DFT results

According to r2SCAN+rVV10, Ta5ReSe3 (Pmmn, #59) has a formation energy from the elements of -0.52 eV/atom.

At the PBE level, LuCu5S4 (P-1, #2) (spin polarisation off) shows a formation energy from the elements of -0.59 eV/atom.

At the r2SCAN+U level, La2MgVO6 (P21/c) shows a formation energy from the elements of -3.36 eV/atom.

According to r2SCAN, Li2BeF4 (I-42d, #122) has a theoretical density of 2.39 g cm⁻³, an energy relative to the most stable decomposition products of 7 meV per atom and an E_coh of 4.82 eV/atom.

According to r2SCAN, Cs2NaOsO6 (Fmm2) has a theoretical density of 5.62 g cm⁻³ and an E_coh of 4.17 eV/atom.

According to HSE06, La2GeI2 (P-3m1, #164) has a calculated minimum direct band gap of 0.74 eV and a calculated band gap with SOC of 0.55 eV.

According to r2SCAN+rVV10, CrVTe2I (Pnma) has a mean atomic volume of 27.4 Å^3/atom.

According to r2SCAN+rVV10, Tl2SrCl4 (P4/mmm, #123) has a formation energy from the elements of -1.88 eV/atom.

At the r2SCAN level, Ca2ZrTe4 (Cmmm, #65) shows a theoretical density of 4.64 g cm⁻³, an energy relative to the most stable decomposition products of 46 meV per atom and an E_coh of 4.22 eV/atom.

At the r2SCAN+U level, Ca2FeTaO6 (R3, #146) shows an energy relative to the most stable decomposition products of 21 meV per atom.

When Ag(AsF6)F (Pnma) is measured, the volume is 14.36 Å³/atom (diffraction). According to r2SCAN, Ag(AsF6)F (P2_1/m, #11) has a mean atomic volume of 14.8 Å^3/atom.

According to HSE06, ScCrN2 (Fmmm, #69) has a calculated minimum direct band gap of 2.66 eV.

Experimentally, Li2CuO2 (Immm) has a volume of 9.62 Å³/atom (diffraction). At the r2SCAN+rVV10 level, Li2CuO2 (Immm) shows a mean atomic volume of 9.6 Å^3/atom.

According to r2SCAN+U, CaMnF5 (C2/c, #15) has a relative volume change on filling with lithium of 1.6 %, a V_avg for Li intercalation of 3.51 V, a mean binding energy of lithium atoms occupying interstitial voids of 3.51 eV/atom, an incorporated Li content x (atoms/f.u.) of 0.5 and an energy above competing phases after full Li insertion of 53 meV per atom.

At the r2SCAN level, CuNi2O4 (P-1) shows a mean atomic volume of 10.1 Å^3/atom.

According to HSEsol, Li2CdSiS4 (Pmn2_1, #31) has a mean atomic volume of 20.2 Å^3/atom.

At the r2SCAN level, TiTa4As3P2 (P6_3/mmc, #194) shows a magnetic moment per atom of 0.00 Bohr magnetons per atom.

According to r2SCAN+rVV10, Tl2VO3 (I4mm, #107) has a magnetic moment per atom of 0.00 Bohr magnetons per atom.

At the r2SCAN+rVV10 level, BaSbO2(OH)3 (P-1, #2) shows a bulk modulus B0 of 56 GPa.

According to r2SCAN, NaPt2B2 (Fddd) has a formation energy from the elements of -0.34 eV/atom.

According to r2SCAN+rVV10, SrPtAl3 (I4mm) has a mean atomic volume of 20.6 Å^3/atom.

According to r2SCAN, LiSr2AgN2 (P4_2/mnm, #136) has a calculated electronic band gap of 0.99 eV.

At the r2SCAN level, Fe5Al3O12 (P1) shows a calculated minimum direct band gap of 1.41 eV.

According to r2SCAN+U, gamma-Fe2WO6 has a magnetic moment per atom of 0.00 Bohr magnetons per atom.

At the r2SCAN+D4 level, BiAsI5Cl (P-1) shows a theoretical density of 4.94 g cm⁻³.

According to HSE06, NaUN2 (R-3m, #166) has a highest magnetic moment on any atom of 0.92 μ_B, a μ0M of 0.00 T and a magnetic energy difference ΔE = E_other − EFM (lowest-energy other order) of -10 meV per magnetic atom.

According to PBE, Na4Ni2Mn3O10 (C2, #5) has a theoretical density of 4.37 g cm⁻³ and an E_coh of 4.53 eV/atom.

As measured, In2Te3 (F-43m) has a density of 5.75 g/cm³ and a cohesive energy of 2.72 eV per atom (heats of formation). According to r2SCAN, In2Te3 (Imm2, #44) has a theoretical density of 5.45 g cm⁻³, an energy relative to the most stable decomposition products of 3 meV per atom and an E_coh of 2.77 eV/atom.

At the r2SCAN level, KTl2ScF6 (R-3, #148) shows a formation energy from the elements of -3.11 eV/atom.

According to r2SCAN+rVV10, AgInSnS4 (I-4) has a calculated electronic band gap of 1.57 eV.

When ScP (Fm-3m) is measured, the volume is 18.74 Å³/atom (diffraction). At the HSE06 level, ScP (F-43m, #216) shows a mean atomic volume of 26.0 Å^3/atom.

At the HSE06 level, Cs2SnAs2O6 (P-3m1, #164) shows a calculated minimum direct band gap of 4.35 eV.